aluminum niobate (AlNbO4) (Pnc2)
functional: HSE06 hybrid DFT
theoretical smallest direct gap: 4.889 eV

LiCd2AlSe4 (I-4), at 4 GPa
functional: r²SCAN+D4
theoretical smallest direct gap: 2.465 eV

wurtzite zinc telluride, +1.5% (10-10) biaxial strain
functional: HSEsol
theoretical smallest direct gap: 1.926 eV
measured: ZnTe (P63mc): band gap 2.3 eV (nanostructure, micro-photoluminescence of single nanowires at room temperature)

MoSnS2Te2 (C2)
functional: TM
theoretical smallest direct gap: 1.037 eV